| Compound | Symmetry | Case | Method | Theoretical band gap E<sub>g</sub> [eV] | experimental value |
|---|---|---|---|---|---|
| GeSi<sub>5</sub> | Imm2 | under uniaxial strain of +2% in the [001] direction | GW (G0W0@PBE) | 0.92 | - |
| laffittite (AgHgAsS<sub>3</sub>) | - | - | HSE06@PBE | 2.06 | optical gap 1.9 eV (at an unstated temperature) |